Crystal; Space group; System; Method; Remark; Volume [Å³ per atom]; lab value
Cs2Na2OI2; I4/mmm; -; PBEsol; -; 34.0; -
TiO2; Pna21; +1% uniaxial strain parallel to [010]; LDA+U; -; 24.4; unstrained TiO2 (P42/mnm): volume 10.39 Å³/atom (diffraction)
SrPdSb; Cmcm; -; r²SCAN+rVV10; -; 27.0; -
K2PdS2; Cmc21; -; N12; -; 24.5; -
Ba2CuO3; Immm; -; HSE03; -; 17.0; -
MgCd2HgS4; Pm; -; PBEsol; -; 24.3; -
AgAuS2; C2/m; -; vdW-DF; doubtful: it relaxed to a cell whose proportions differ from the given one's by over 8%; 23.4; -
ScInGaN3; P3m1; at 12 GPa; WC; -; 10.5; -
ordered HfS1.25Te0.75; Pm; +1.6% uniaxial strain parallel to [100]; r²SCAN+D3(BJ); -; 26.2; -
Hf2InB2; Cmmm; -; PBEsol; -; 14.5; -
LaGa2; P6/mmm; -; r2SCAN; -; 23.9; volume 23.72 Å³/atom (293 K, diffraction)
K2AgSb; Cmcm; -; PBEsol; -; 33.1; K2AgSb (C2221): volume 33.97 Å³/atom (diffraction)
In3BN4; P-43m; -; mBEEF; -; 12.5; -
Si3C2; Cm; under biaxial strain of +0.8% in the (001) plane; HSE06; -; 11.8; -
chalcopyrite Ga0.5Al0.5P; -; -; GFN1-xTB (tight binding); -; 21.9; -
ordered Sn0.1Si0.3Ge0.6; Cm; at 4 gigapascals; HSE06; -; 22.0; -
K2HgSiSe4; I-42m; +1.2% uniaxial strain parallel to [001]; r2SCAN; -; 27.8; -
MnAu4; I4/m; -; HSE06; -; 17.3; -
AuCu3; I4/mmm; -; PBEsol; -; 12.8; AuCu3 (Pm-3m): volume 13.08 Å³/atom (diffraction)
W2N; P63/mmc; -; revTPSS; -; 11.9; -
CsMg2GaSe4; I-42m; -; HSE06; -; 28.9; -
SbSeCl; C2/m; -; HSE06+D3; -; 28.2; -
GeSi2; I-4m2; +1.2% uniaxial strain parallel to [001]; r2SCAN; -; 21.0; -
AuZn; P-6m2; -; PBEsol; -; 18.0; AuZn (Pm-3m): volume 15.58 Å³/atom (diffraction)
TaV2Ga; P4/mmm; -; MS-PBEl; -; 14.8; -
ScNiAs; F-43m; under biaxial strain of -1% in the (001) plane; r2SCAN; -; 16.0; -
SrCaTi2SnO8; Cm; -; MACE-MPA-0 (machine-learned potential); -; 13.8; -
MoHfTaC3; Imm2; -; PET-OMAD-S (machine-learned potential); -; 11.1; -
ZrTiSnSe6; P3m1; +1% uniaxial strain parallel to [0001]; r²SCAN+D3(BJ); -; 24.8; -
HfNH; F-43m; -; r2SCAN; -; 10.1; -
TiNbAl2; P4/mmm; -; LAK; -; 16.7; -
Zr4GaC2P; P-6m2; -; LDA; -; 15.6; -